Calculated properties

crystal & symmetry & case & method & remark & result & measured \\
\hline
InAlBSb3 & Cm & Cm order with 57% unlike pairs & r2SCAN & doubtful: it includes the strain energy of another functional's geometry & formation energy 0.08 eV/atom & - \\
ordered Zr$_{0.75}$Ti$_{0.25}$Se$_{2}$ & Cmmm, orthorhombic & +3% [010] uniaxial strain, lateral dimensions fixed & HSE06 & - & computed smallest direct gap 0.647 eV; energy relative to the unstrained cell 9.885 meV/atom; uniaxial stress, positive in tension 4.056 GPa & - \\
Al$_6$CoCu$_2$Ir & P3m1 & +6.75% shear strain between [0001] and [1-100] & PBEsol & - & density of states within about 0.2 eV of the Fermi level 0.268 states/eV per atom; energy relative to the unstrained cell 17.19 meV/atom; shear stress 5.388 GPa & - \\
HfCdGa2 & P4/mmm & - & PBEsol & - & volume 17.6 Å³/atom & - \\
CdSnSSe & P6$_{3}$mc, hexagonal & - & MS0 & - & computed smallest direct gap 0.609 eV & - \\
Nb$_{6}$AlPb & Pm$\bar{3}$, cubic & - & PBEsol & - & volume 17.8 Å³/atom & - \\
MgLuAg$_{2}$ & P4/mmm, tetragonal & - & PET-OMat-S (machine-learned potential) & - & formation energy -0.29 eV/atom & - \\
AlB2-type vanadium diboride & P6/mmm, hexagonal & - & HSE06 & - & volume 7.6 Å³/atom & volume = 7.82 Å³/atom (diffraction) \\
LuCuO$_{2}$ & R$\bar{3}$m, rhombohedral & - & DSH & - & computed band gap 4.65 eV & - \\
barium platinate & P6$_{3}$/mmc, hexagonal & - & PBEsol+U & doubtful & hole mass (harmonic mean over directions) 1.893 m_e & - \\
Mg$_{2}$Y$_{3}$Sn & P$\bar{3}$m1, trigonal & -2.4% equibiaxial strain in (0001) & HSE06 & - & computed band gap 0.00 eV & - \\
PbMn$_{2}$S$_{6}$ & P$\bar{3}$1m, trigonal & - & SevenNet-l3i5 (machine-learned potential) & not the ground state; doubtful: it relaxed to a cell whose proportions differ from the given one's by over 8% & formation energy -0.38 eV/atom & - \\
CrN & I4/mmm & -2% uniaxial strain along [100] & MACE-MPA-0 (machine-learned potential) & - & energy relative to the unstrained cell 0.532 meV/atom; uniaxial stress, positive in tension -1.277 GPa & - \\
GeCl$_{2}$Br$_{2}$ & C2/c, monoclinic & P = 1.5 GPa & HSE06+D3 & - & computed smallest direct gap 4.705 eV & - \\
NbPt3 & Pm-3m & - & r2SCAN & - & density 17.95 g/cm³; mean distance to the nearest neighbour 2.810 Å; lattice constant a 3.974 Å; mean distance from the Pt site to its 12 nearest neighbours 2.810 Å & - \\
HgInGa$_{4}$S$_{8}$ & P$\bar{4}$2m, tetragonal & in the unit cell of HgInGa$_{4}$Se$_{8}$ & PBEsol & - & density of states within about 0.4 eV of the Fermi level 0.246 states/eV per atom & - \\
Ge$_{3}$SSe$_{2}$Te$_{3}$ & P3m1, trigonal & - & PET-OMat-S (machine-learned potential) & doubtful: it includes the strain energy of another functional's geometry & formation energy 0.00 eV/atom & - \\
silicon tetrachloride & I$\bar{4}$3m, cubic & - & r2SCAN+rVV10 & - & volume 31.5 Å³/atom & - \\
Cd$_{2}$SnGeBi$_{4}$ & Ama2, orthorhombic & - & PBEsol & - & computed band gap 0.00 eV & - \\
LiIrS2 & P-3m1 & - & HISS & - & volume 15.7 Å³/atom & - \\
Ti4MoCu3 & P4/mmm & -0.8% uniaxial strain along [100] & MACE-MPA-0 (machine-learned potential) & - & volume 14.9 Å³/atom & - \\
body-centered cubic argon & - & - & LDA+SOC & doubtful & hole mass (harmonic mean over directions) 3.482 m_e & - \\
magnesium tetraboride & Pnma, orthorhombic & +2.4% equibiaxial strain in (100) & HSE06 & - & volume 9.1 Å³/atom & unstrained MgB4 (Pnma): volume = 9.04 Å³/atom (diffraction) \\
Ba$_{2}$IrO$_{4}$ & I4/mmm, tetragonal & -0.8% equibiaxial strain in (100) & r2SCAN & - & density of states within about 0.2 eV of the Fermi level 0.494 states/eV per atom; energy relative to the unstrained cell 1.286 meV/atom; mean in-plane stress, positive in tension -1.738 GPa & - \\